DFT results

vdW-DF-C09 gives TiP2O6F2 in P-3 (remark: doubtful: it includes the strain energy of another functional's geometry) an E_f of -2.56 eV atom⁻¹.
HSE06 gives Na₄C₄P₃N in No. 42 (Fmm2 order) a V/N of 22.5 Å^3/atom.
r²SCAN+D3(BJ)-ATM gives C₆H₆Br₂N₂O in No. 2 a V/N of 11.9 Å^3/atom.
r²SCAN predicts that Pt₃HgIn₂ in No. 123 (+4.5% biaxial strain in the (001) plane) has a V/N of 17.8 Å^3/atom.
HSE06 gives LiCN in No. 62 an effective mass of electrons of 1.33 mₑ.
LDA predicts that Mg₃Au₄Ga in No. 123 has a density of states within about 0.2 eV of the Fermi energy of 0.282 states/eV per atom.
r²SCANh gives MgAl2SnO6 in P-3m1 (at 3 GPa) a strong-absorption edge at α = 10 × 10⁴ cm⁻¹ of 6.320 eV, a spectral reflectance at 589 nm of 7.831 %, a RI at 589 nm of 1.776, an extinction coefficient k at 589 nm of 0.044, a RI at 193 nm of 1.960 and an extinction coefficient k at 193 nm of 0.168.
v2-sregTM gives HfTi2Se6 in P-31m (P-31m order with 33% unlike pairs) a density of states within about 0.4 eV of the Fermi energy of 0.283 states/eV per atom.
vdW-DF2 gives Ti₃Sn in No. 221 (-0.8% biaxial strain in the (001) plane) (remark: doubtful: the average over energy may be far from the value at the Fermi level itself, and can even change the other way) a density of states within about 0.2 eV of the Fermi energy of 1.647 states/eV per atom.
PBEsol predicts that Mg₄HgPbSe₄Te₂ in No. 8 (-3% biaxial strain in the (010) plane) has an effective mass of electrons of 0.20 mₑ.
PBEsol predicts that BaCrS2 in P4/nmm (-3% biaxial strain in the (001) plane) has a V/N of 21.8 Å^3/atom.
HISS predicts that CuAl₂ in No. 139 has a density of states within about 0.2 eV of the Fermi energy of 0.288 states/eV per atom, an average Fermi velocity of 13.79 10⁵ m/s, a modulus of rigidity (Hill average) of 20.34 GPa, a Young's modulus (Voigt–Reuss–Hill average) of 57.25 GPa and a Poisson's ratio (Voigt–Reuss–Hill average) of 0.407. Experiment gives CuAl2 (I4/mcm) a shear modulus of 41.4 GPa (4.2 K, ultrasonic pulse-echo) and a Poisson's ratio of 0.34. Experiment gives CuAl2 (theta phase, I4/mcm) a Young's modulus of 109.9 GPa (4.2 K, pulse-echo-overlap ultrasound).